formula	symmetry	system	lab value	method	remark	volume [Å³/atom]
RbLiBr2	Immm	at 1.5 GPa	RbLiBr2 (Cmcm) at ambient pressure: volume 31.56 Å³/atom (diffraction)	r2SCAN+D3(BJ)-ATM	-	28.7
wurtzite indium antimonide	P6₃mc	-0.75% uniaxial strain along [0001]	unstrained InSb (F-43m): volume 33.85 Å³/atom (diffraction)	PBE0	-	34.7
NbAu2	P6/mmm	-	volume 16.89 Å³/atom (diffraction)	GGA-PBEsol	-	16.8
Gd2AsN	P4/mmm	-	-	r²SCAN	-	20.8
Ni₃Al (trinickel aluminide)	Fm3̄m	-	-	GGA-PBEsol	-	11.0
ordered GeS₀.₅Se₁.₅	C2/m	-	-	r2SCAN+rVV10	-	22.3
RhMoZrHf	P4mm	-	-	HSE	-	17.8
ordered Mg₀.₂Cd₀.₂Zn₀.₆S	R3m	-	-	r2SCAN+rVV10	-	21.0
SnGaAlI₆	R3	-	-	HSE06+D3	-	43.3
MgBa₃O	Pm3̄m	+2% biaxial strain in the (001) plane	-	LDA	-	32.1
V4Au3	P6/mmm	-	-	HISS	-	15.5
ordered Cd₀.₈Zn₀.₂S₀.₆Se₀.₄	R3m	-	-	r2SCAN+SOC	-	25.5
InPt₂Zn	Pmm2	+0.5% biaxial strain in the (010) plane	-	r2SCAN+SOC	-	16.1
L12 AuAg3	Pm-3m	-	-	r²SCAN	-	17.3
AuNb	Pmma	-	-	r2SCAN+rVV10	-	17.1
AlW	Fd3̄m	-	-	AM05	-	14.8
CuPt₅Zn₂	I4/mmm	-	-	r2SCAN+SOC	-	14.3
ordered Cd₀.₂Zn₀.₈Se₀.₄Te₀.₆	R3m	-	-	r²SCAN	-	27.4
Cr3Ge	Pm-3n	-3% biaxial strain in the (111) plane	-	CHGNet 0.3.0 (machine-learned potential)	-	11.9
BaSrNI	P3̄m1	-	-	GGA-PBEsol	-	28.3
Al₄BAs₃Bi₂	R3m	-	-	PET-OMat-S (machine-learned potential)	-	25.2
Pb₃O₄ (red lead)	Pbam	-	Pb3O4 (P42/mbc): volume 18.20 Å³/atom (293 K, diffraction)	LDA	-	15.7
SnIn₂AgAu₂	P4̄m2	-	-	r²SCAN	-	23.1
AlCoRuHf	F4̄3m	-	-	LDA	-	13.7
chalcopyrite CuAlS2	I-42d	+3% biaxial strain in the (110) plane	unstrained CuAlS2 (I-42d): volume 18.57 Å³/atom (diffraction)	GGA-PBEsol	-	18.7
ordered Ba₀.₅Sr₀.₅TiN₂	I4̄	-	-	GGA-PBEsol	-	15.9
chalcopyrite zinc germanium phosphide	-	+1% biaxial strain in the (110) plane	unstrained ZnGeP2 (I-42d): volume 20.05 Å³/atom (diffraction)	HSEsol+SOC	-	19.9
AlMg₃	Fm3̄m	-	-	HSE	-	20.8
ZnPb₃SeTe₃	Amm2	-	-	GFN1-xTB (tight binding)	doubtful: it relaxed to a cell whose proportions differ from the given one's by over 8%	28.7
ordered In₀.₆Al₀.₄P	Imm2	-	-	PET-MAD-S 1.6+D3(BJ) (machine-learned potential)	-	23.1
AlIn₅As₂Sb₄	P3m1	-	-	r2SCANh	-	31.6
ordered RbLiTe₀.₅Se₀.₅	Imma	-1% uniaxial strain along [001]	-	r²SCAN	-	29.6